Simulation summary

| formula | symmetry | system | theory | remark | result | measured |
|---|---|---|---|---|---|---|
| Ge-doped Al18Ga28In2N48 | - | - | HSE (32% exact exchange) | - | ΔE vs. unstrained binaries 29 meV per cation | - |
| LaIrGaSnSi | P4/nmm | - | DFT (r2SCAN) | - | calculated bandgap 0.00 eV | - |
| PbCdF4 | I4_1/amd | - | hybrid DFT (HSE06) | - | calculated bandgap 5.31 eV | - |
| PbTiF6 | R-3m | - | DFT (r2SCAN) | - | D_calc 5.79 g/cc; formation energy ΔEcp relative to the most competing phases -24 meV atom⁻¹; crystal binding energy relative to isolated atoms 4.88 eV atom⁻¹ | - |
| 20 µm of 4H-BP, doped to 7e15 cm⁻³ | - | - | VASP (PBE) | - | reverse bias at breakdown 488 V; critical breakdown field 1.13 MV/cm; field at which the electron impact ionization coefficient reaches 10⁴ cm⁻¹ 1.26 MV/cm | - |
| AlIn3Sb4 at −0.6% strain | - | - | golden rule on k·p from HSE with spin-orbit coupling, exact exchange interpolated by composition | - | B_rad 1.27 10⁻¹⁰ cm³/s | - |
| Tb2ThAl6 | P6/mmm | - | DFT (r2SCAN) | 4f moments left out | net spin moment 0.00 μB per atom | - |
| SiC: 4H-SiC with 3 C, 1 P and 1 H added, and 1 Si removed, in charge state +1, structure adf8a2 | - | - | Our DFT code (PBEsol) | - | ΔE vs. initial structure -0.26 eV | - |
| BaSn3 | Pm-3m | - | DFT (PBE) | - | average volume per atom 31.0 Å3/atom | BaSn3 (P63/mmc): volume = 30.93 Å³/atom (120 K, diffraction) |
| Pa3Te | Pm-3m | (110) surface | DFT (PBE) | - | surface formation energy 1.47 J/m^2 | - |
| KTa2Se4 | P-6m2 | - | DFT (PBE) | - | calculated bandgap 0.00 eV | - |
| Tl2CuScCl6 | R3 | element: Cu, temperature: 600, vacancies: 0 | PET-MAD corrected by r²SCAN+rVV10, by classical dynamics | - | log Cu tracer diffusivity (or upper bound) in the defect-free crystal at 600 K -5.29 log₁₀ of cm²/s; log10 partial ionic conductivity of copper at 600 K with no defects introduced (DFT-corrected force-field MD, value or upper bound) -1.20 S/cm; Arrhenius activation energy of copper diffusivity in the pristine bulk crystal from MD simulations using a DFT-corrected machine-learning potential 0.27 eV | - |
| Th2Au | I4/mcm | - | DFT (PBE) | - | net spin moment 0.00 μB per atom | - |
| BaNiN | Pnma | - | DFT (r2SCAN) | - | net spin moment 0.00 μB per atom | - |
| CuGaSe2:N ([N] = 10^20.2 cm⁻³, growth temperature 950 °C, anion share 0, Cu share 0.4) | - | - | Our DFT code (r²SCAN) | in holes, at the solubility limit | common logarithm of the doping limit per cubic centimetre 20.49 | - |
| TiN on nitride planes Al·Al·Al·Al·Ga·Al·Al·Ga·Al·Ga on GaN at +0.3% strain, In in channel plane 4 | - | - | Our DFT code (PBE) | planes in order from the GaN | sheet carrier concentration 12.2 10¹²/cm²; minimum nitride-plane buckling Δz_min 0.58 Å; depth of the two-dimensional electron gas 8.00 Å; subband spacing 0.957 eV | - |